First-principles data

- FeB-type HfSi (Pnma): HSE12s computed energy band gap 0.0 eV
- NiAs-type MgTe, (11-20)-plane biaxial strain: +3%, cell clamped out of plane: HSE computed energy band gap 1.4 eV; vs experiment: unstrained MgTe (F-43m): band gap 3.6 eV
- monoclinic SnClI (C2/m): HSE computed energy band gap 2.9 eV
- omega-WB2: HSE computed energy band gap 0.0 eV; vs experiment: band gap 0 eV (metallic, no gap)